Zr4GeSb7 [Pm], (10-2) facet
functional: r2SCAN
surface energy: 0.96 J/m²

Mo3N2 [C2/m], temperature: 300
functional: r2SCAN
share of the heat-carrying phonons' scattering that is by four-phonon collisions at 300 K by the Boltzmann equation in r2SCAN: 2.4 %
free path beyond which half of the heat is carried at 300 K by the Boltzmann equation in r2SCAN: 57.6 nm

NbSb3O7 [P-1]
functional: DD-RSH-CAM with spin-orbit coupling
calculated band gap: 4.77 eV

Bi2FeO6 [C2/c]
functional: r2SCAN
formation energy: -1.14 eV per atom

Sr2Ge3 [Cmcm]
functional: G0W0 from r2SCAN
lifetime of electrons at 2 eV by G0W0: 5.0 fs
inelastic mean free path of electrons at 2 eV by G0W0: 2.6 nm
inelastic mean free path of electrons at 5 eV by G0W0: 0.9 nm
lifetime of holes at 2 eV by G0W0: 4.7 fs
inelastic mean free path of holes at 2 eV by G0W0: 1.4 nm

NH4Br [P-43m]
functional: optB86b-vdW
volume: 10.7 Å³ per atom
lab value: volume 10.67 Å³/atom (diffraction)

ThNi5 [P6/mmm]
functional: r2SCAN
net magnetic moment: 0.23 μB per atom

ordered Mg0.5Cd0.5Se [Pna2_1], temperature: 600, bands: hse06, carriers: electrons, doping: 19
functional: phonons at Γ and the response to a field (r2SCAN+rVV10)
static permittivity, as AMSET was given it: 7.9
polar phonon's effective energy: 29 meV

CdSiAsP [Cc], carriers: holes
functional: full matrix elements in PBEsol, on HSE06's bands
hole mobility from full matrix elements: 460 cm²/(V s)

Sr3Ge2O7 [I4/mmm]
functional: the Bethe-Salpeter equation (on r2SCAN's bands, from G0W0's gap)
calculated photon energy of the first bright exciton (counted from G0W0's gap): 4.34 eV

Mg2TiIn4 [I4/mmm]
functional: r2SCAN
net magnetic moment: 0.00 μB per atom

ordered YSe0.8S0.2 [I4/mmm]
functional: r2SCAN, from the optical spectrum
plasma energy of the free electrons: 5.17 eV

ZnBeTe2 [P-4m2], temperature: 300
functional: PBEsol
lattice thermal conductivity along c at 300 K by the Boltzmann equation in PBEsol: 18.26 W/(m K)

Y2TeS2 [Immm]
functional: r2SCAN
shear modulus: 25 GPa
Young's modulus: 64 GPa

Ca3Al2O6 [I4/mmm]
functional: PBE0
remark: without LO-TO splitting
highest zone-center phonon frequency: 785 cm⁻¹

Y2NiB10 [Pbam]
functional: r2SCAN
ratio of the second-greatest to the greatest of the three principal plasma energies: 0.95
share of sunlight that a flat surface absorbs: 54 %
transmittance of daylight through a film 10 nm thick: 35 %
plasmonic quality −ε1/ε2 at 633 nm: 0.00
reflectance at 633 nm: 43 %
contrast of the reflectance between polarisations at 633 nm: 11 points

double perovskite Ba2MnWO6
functional: HSE06
remark: without scattering by spins
lattice thermal conductivity along a at 300 K by the Boltzmann equation in HSE06: 3.77 W/(m K)
lattice thermal conductivity along b at 300 K by the Boltzmann equation in HSE06: 3.77 W/(m K)
lattice thermal conductivity along c at 300 K by the Boltzmann equation in HSE06: 3.77 W/(m K)
mean lattice thermal conductivity with one isotope of each element at 300 K by the Boltzmann equation in HSE06: 3.78 W/(m K)
lattice thermal conductivity in its best direction at 300 K by the Boltzmann equation in HSE06: 3.77 W/(m K)

Zr3Bi2Sb [Cmcm]
functional: r2SCAN+rVV10
volume: 24.5 Å³ per atom

LaRuSi [P4/nmm]
functional: r2SCAN
logarithmic mean energy of the phonons that couple in r2SCAN: 12.1 meV
London penetration depth without defects in r2SCAN: 69 nm
coherence length without defects in r2SCAN: 358 nm
spread of the superconducting gap over the Fermi surface in r2SCAN: 48 %
product of λ and the phonons' mean square energy in r2SCAN: 181 meV²

Pt7InSb2 [I4/mmm], (118) surface
functional: r2SCAN+rVV10
work function: 5.00 eV

La3SnSi [Cmmm]
functional: r2SCAN+rVV10
net magnetic moment: 0.00 μB per atom

PrHg6 [P4/mmm]
functional: r2SCAN
density: 12.24 g/cm³
energy above competing phases: 22 meV/atom
states at Fermi level: 0.48 per eV per atom

WFeB [Pnma]
functional: r2SCAN+DMFT at 600 K with a fixed double counting, paramagnetic, from the conductivity under 0.5 eV
plasma energy of the conductivity under 0.5 eV by DMFT: 4.36 eV

ordered CuAlSe0.5S1.5 [C2]
functional: AMSET without the carriers' screening of phonons (r2SCAN's bands fitted to HSE06's, with spin-orbit coupling)
mobility of electrons at 900 K by AMSET: 46 cm²/(V s)
peak power factor with electrons at 900 K by AMSET: 18.8 μW/(cm K²)
Seebeck coefficient with 10¹⁹ electrons per cm³ at 900 K by AMSET: -345 μV/K
peak figure of merit with electrons at 900 K for an assumed lattice: 0.74
mobility of electrons at 900 K by AMSET along the second-best axis: 46 cm²/(V s)
rate at which polar phonons scatter electrons in the pure crystal at 900 K: 101.0 per ps

ferroelectric LiTaO3
functional: HSE06
formation energy: -2.80 eV per atom
lab value: formation enthalpy -1419.2 kJ/mol (hexagonal, 298 K)

cubic BaZrO3 [Pm-3m]
functional: DD-r2SCANH with spin-orbit coupling
excess of the least direct gap over the band gap by DD-r2SCANH: 0.22 eV

CdBe2Se3 [Cc]
functional: strained cells' levels (r2SCAN, without spin-orbit coupling)
holes' deformation potential: 1.7 eV

DyHCl2 [P2_1/m]
functional: the Bethe-Salpeter equation (on r2SCAN's bands)
binding energy of the lowest singlet exciton by the Bethe-Salpeter equation: 0.770 eV
height of the lowest singlet exciton above the lowest triplet: 232.6 meV
best-polarised oscillator strength of the first bright exciton: 2.55 per nm³
total oscillator strength of the first bright exciton: 0.85 per nm³
separation of the lowest singlet from the first that isn't dark: 2 meV
height of the first bright exciton above the lowest singlet: 2 meV

Mg4Sb2O9 [P-3c1]
functional: HSE06
calculated band gap: 4.82 eV

K3Cu3Nb2Se8 [C2/c]
functional: r2SCAN+rVV10
shear modulus: 11 GPa
Young's modulus: 28 GPa

wolframite-type ScNbO4
functional: G0W0 from r2SCAN, with spin-orbit coupling where it matters, averaged at 300 K, over all directions
mean hole mass by G0W0: 3.12 mₑ

Na5GaGe2 [P2_1/m]
functional: HSE06
calculated least direct gap: 0.99 eV